formula & space group & system & experiment & method & remark & result \\
\hline
InGaPAs & P3m1 & - & - & GFN1-xTB (tight binding) & without LO-TO splitting & highest optical phonon frequency at Γ 320 cm⁻¹ \\
HfV₃Mn₁₂ & Pmm2 & - & - & PBE & - & average volume per atom 12.3 Å3/atom \\
Ag₂SnCl₆ & Fm3̄m & - & - & PBEsol & - & minimum optical phonon frequency ω_min at the Γ point (imaginary modes negative) -133.9 cm⁻¹ \\
copper germanide (Cu₃Ge) & Pm3̄m & - & - & WC & - & electronic density of states near the Fermi level (within about 0.2 eV) 0.329 states/eV per atom; mean Fermi speed 9.562 10⁵ m/s \\
Mn₃PtN & R3̄m & - & Mn3PtN (Pm-3m): volume 12.53 Å³/atom (diffraction) & PBEsol & - & average volume per atom 11.0 Å3/atom \\
tin monosulfide (SnS) & - & nanosheet, in the unit cell of SnSe & - & PBE & doubtful: a control may not isolate what it is meant to, or may not be quite as described & effective mass of electrons 0.25 m₀ \\
Y4AgHg2Ga & R-3m & - & - & PBEsol & - & C33 127.5 GPa; C44 25.66 GPa; ν (Hill average) 0.326; longitudinal acoustic velocity (polycrystalline average) 3.726 km/s; polycrystalline transverse sound velocity 1.895 km/s; Debye temperature from elastic constants 220.2 K \\
BSb & - & sheet & - & HSE06 & - & E_vac − E_VBM 4.71 eV \\
Ge₂SeTe & - & nanosheet, +0.5% in-plane biaxial strain & - & rev-vdW-DF2 & - & harmonic mean of the directional hole effective masses 0.140 m₀; energy relative to the unstrained structure 0.329 meV per atom; mean normal membrane stress (tension positive) 0.579 N/m \\
LuGaSn & Imma & - & - & r2SCAN+rVV10 & doubtful: it includes the strain energy of another functional's geometry & E_form -0.36 eV per atom \\
niobium carbide (NbC) & Fm3̄m & in the unit cell of VC & unstrained NbC (NaCl type, Fm-3m): bulk modulus 311 GPa & PBEsol & - & bulk elastic modulus 758 GPa \\
CdCoO₃ & Pm3̄m & - & - & LAK & - & electronic density of states near the Fermi level (within about 0.4 eV) 0.582 states/eV per atom; spin polarisation near the Fermi level -71.95 %; maximum atom-resolved spin moment 2.241 Bohr magnetons \\
NaHg₂ & P6/mmm & - & volume 23.58 Å³/atom (diffraction) & PBE & - & average volume per atom 26.1 Å3/atom \\
RhFe & Pm3̄m & in the unit cell of CoFe & unstrained RhFe (CsCl-type, Pm-3m): saturation moment per atom 1.85 μB (polycrystal, 52.0 at.% Rh; high-temperature ferromagnetic phase, extrapolated to 0 K, magnetization) & PBE & - & magnetization M 1.60 μB/atom \\
beta-lithium aluminide & Fd3̄m & biaxially strained by -1.5% in the (001) plane & - & SevenNet-l3i5 (machine-learned potential) & without LO-TO splitting & highest optical phonon frequency at Γ 384 cm⁻¹ \\
cubic potassium hexafluoromanganate(IV) & - & - & - & PBE0 & - & calculated bandgap 6.39 eV \\
MnOsPtGa & R3m & +4.5% uniaxial strain along [0001] & - & PET-OMat-S (machine-learned potential) & - & average volume per atom 14.7 Å3/atom \\
Mo3S4Se2 & P3m1 & on the lattice of Hf3S4Se2 & - & LDA & doubtful & electronic density of states near the Fermi level (within about 0.2 eV) 0.567 states/eV per atom \\
2H-tungsten diselenide & P6₃/mmc & - & - & LDA & - & effective mass of electrons 0.43 m₀ \\
tungsten diphosphide (WP₂) & C2/m & - & - & PBE & - & electronic density of states near the Fermi level (within about 0.2 eV) 0.297 states/eV per atom \\
Hg₄S₃Se & P3m1 & - & - & B3LYP & - & calculated direct band gap 0.435 eV \\
RhAl₃ & Pm3̄m & - & - & PBE & - & electronic density of states near the Fermi level (within about 0.2 eV) 0.319 states/eV per atom; mean Fermi speed 6.139 10⁵ m/s \\
In₃GaSb₄ & Cm & biaxially strained by -1.5% in the (001) plane & - & PBE & - & lattice constant a 15.09 Å; lattice constant b 4.559 Å; c-axis lattice parameter 8.077 Å; density 5.460 g/cm³; average nearest-neighbour interatomic distance 2.769 Å; minimum first-shell distance around Sb 2.678 Å \\
ZrMoMn₂Ru₄ & R3̄m & biaxially strained by -1.5% in the (0001) plane & - & LDA & - & electronic density of states near the Fermi level (within about 0.2 eV) 0.782 states/eV per atom; spin polarisation near the Fermi level 49.44 %; maximum atom-resolved spin moment 3.137 Bohr magnetons \\